- cubic CaCu₇O₁₂ in No. 204, neutral nitrogen interstitial (Nᵢ), 40-atom cell, chemical potentials of the pure elements: DFT-r2SCAN E_form 2.22 eV
- rhombohedral RuNi₃Si₄ in No. 146: DFT-r2SCAN length of lattice vector a 6.356 Å, cell length c 7.905 Å
- monoclinic In₂GaAl₃P₆ in No. 5, neutral phosphorus vacancy (V_P) (next to 2 Al and 2 In), 36-atom cell, chemical potentials of the pure elements: DFT-HSE06 (remark: doubtful: it includes the strain energy of another functional's geometry) E_form 3.38 eV
- rhombohedral Ir₃Rh₃Pt(0001) slab in No. 148, film 8.8 angstroms in thickness: r²SCAN+SOC (remark: doubtful: it includes the strain energy of another functional's geometry) surface energy σ 2.23 J m-2
- orthorhombic Ir₃Ni in No. 69: DFT-r2SCAN electronic density of states near the Fermi level (within about 0.4 eV) 1.170 states/eV per atom
- Sr2SnO4 in P42/ncm, Lu substituting for Sn, 1 in 4: B3PW91 theoretical widest band gap in the vicinity of the Fermi level 3.427 eV, theoretical ε(lowest unoccupied) − ε(highest occupied) 1.061 eV, total magnetization of the cell 1 μ_B, largest atomic spin magnetic moment 0.324 μ_B; vs measured: undoped Sr2SnO4 (Cmce): optical gap = 4.6 eV (roughly, at an unstated temperature, by optical absorption)
- orthorhombic InRhO₃(100) slab in No. 62, film 10.8 angstroms in thickness: DFT-PBEsol theoretical E_gap 0.24 eV
- NaHgSe in C2/m, (010) surface, 13.4 Å film: DFT-r2SCAN surface energy σ 0.25 J m-2
- orthorhombic MgCd₂O₃(100) slab in No. 36, film 10.5 angstroms in thickness: sX-LDA theoretical E_gap 2.26 eV
- Zr5Te6 in P-3m1, Ti substituting for Zr (site 4 of 4), 1 in 15: r²SCAN+D3(BJ)-ATM substitution energy E_sub 0.61 eV
- EuSeO3Cl in Pnma, neutral O vacancy (2-fold site), 24-atom cell, from the pure elements: DFT-HSE06 (remark: doubtful: it includes the strain energy of another functional's geometry) E_form 2.95 eV
- monoclinic Na₃HS₂O₈ in No. 14, nitrogen incorporated on the oxygen sublattice (N_O) (site 2 of 8), on 1 of 32 sublattice sites: DFT-r2SCAN theoretical widest band gap in the vicinity of the Fermi level 4.218 eV, theoretical ε(lowest unoccupied) − ε(highest occupied) 1.624 eV
- tetragonal LiZn₂AlO₄ in No. 121, neutral lithium-on-aluminum antisite (Li_Al), 40-atom cell, chemical potentials of the pure elements: DFT-r2SCAN E_form 7.85 eV
- tetragonal CaRhIrSn₂ in No. 129, indium incorporated on the tin sublattice (In_Sn) (5-fold site), 12.5% In substitution: DFT-r2SCAN electronic density of states near the Fermi level (within about 0.4 eV) 0.444 states/eV per atom
- RhPd4Ni4 in I4/mmm, (110) surface, 22.4 Å film: DFT-PBEsol electronic density of states near the Fermi level (within about 0.2 eV) 1.422 states/eV per atom, near-EF spin polarization -61.35 %, largest atomic spin magnetic moment 0.954 μ_B
- Co4N in Pm-3m, Se substituting for N, 1 in 8: DFT-PBEsol length of lattice vector a 3.708 Å, relative change in volume per atom 3.035 %
- monoclinic Ni₅Ge(100) slab in No. 12, film 3.7 angstroms in thickness: HISS theoretical E_gap 0.00 eV
- orthorhombic MoSTe in No. 44, sheet, number of layers: 2: rev-vdW-DF2 cleavage energy 0.33 J m-2
- orthorhombic Sr₂Sn₂Bi(110) slab in No. 65, film 8.7 angstroms in thickness: vdW-DF (remark: doubtful: it includes the strain energy of another functional's geometry) surface energy σ 0.52 J m-2
- rhombohedral HfTaC₂ in No. 166, neutral hafnium vacancy (V_Hf), cell size N_atoms = 28: DFT-PBEsol electronic density of states near the Fermi level (within about 0.4 eV) 0.215 states/eV per atom
- monoclinic La₂YScO₆ in No. 6, strontium incorporated on the lanthanum sublattice (Sr_La) (site 2 of 2), on 1 of 8 sublattice sites: MS1 theoretical widest band gap in the vicinity of the Fermi level 4.211 eV, theoretical ε(lowest unoccupied) − ε(highest occupied) 0.000 eV
- tetragonal Mg₅IrPd₄ in No. 123: PET-OMAD-S (machine-learned potential) (remark: without LO-TO splitting) top zone-centre optical mode 339 cm-1
- triclinic Ca₃RhZn₃ in No. 2, strontium incorporated on the calcium sublattice (Sr_Ca) (8-fold site), on 1 of 12 sublattice sites: DFT-PBEsol length of lattice vector a 4.159 Å, b 5.753 Å, cell length c 14.57 Å, average of the 8 shortest interatomic distances from the doping site 3.183 Å, relative change in volume per atom 1.157 %
- 1T-ZrTe₂ in No. 164, strontium incorporated on the zirconium sublattice (Sr_Zr), on 1 of 9 sublattice sites: DFT-r2SCAN (remark: doubtful: it includes the strain energy of another functional's geometry) substitution energy E_sub 0.75 eV
- tetragonal CoPd₂Ni₂ in No. 139, neutral nickel-on-cobalt antisite (Ni_Co), cell size N_atoms = 25: DFT-r2SCAN mean radial displacement of the defect's first coordination shell (positive outward) 0.001 Å, greatest distance moved by any host atom 0.013 Å
- trigonal ZrW₂CrMo₂N₆ in No. 149: MACE-MPA-0 (machine-learned potential) ΔHf -0.45 eV/atom
- rhombohedral Pb₄SnSeTe₄ in No. 166: DFT-PBEsol ΔHf -0.39 eV/atom
- tetragonal WPtAu(100) slab in No. 129, film 5.5 angstroms in thickness: DFT-PBEsol theoretical E_gap 0.00 eV
- tetragonal CdIn₂O₄ in No. 141, vanadium incorporated on the indium sublattice, on 1 of 8 sublattice sites: HLE16 total magnetization of the cell 2 μ_B, largest atomic spin magnetic moment 2.138 μ_B
- rhombohedral Ba₂ScBiO₆ in No. 148, neutral oxygen vacancy (V_O), cell size N_atoms = 30: DFT-HSE06 theoretical widest band gap in the vicinity of the Fermi level 2.530 eV, theoretical ε(lowest unoccupied) − ε(highest occupied) 2.530 eV
- tetragonal Sc₅Bi₄Te in No. 87: r²SCAN+SOC (remark: doubtful: it includes the strain energy of another functional's geometry) ΔHf -0.94 eV/atom
- triclinic Ag₂CdZn₃Ga₂S₈ in No. 1, copper incorporated on the zinc sublattice (Cu_Zn) (site 3 of 3), on 1 of 6 sublattice sites: DFT-HSE06 theoretical widest band gap in the vicinity of the Fermi level 1.582 eV, theoretical ε(lowest unoccupied) − ε(highest occupied) 0.775 eV, total magnetization of the cell 1 μ_B, largest atomic spin magnetic moment 0.505 μ_B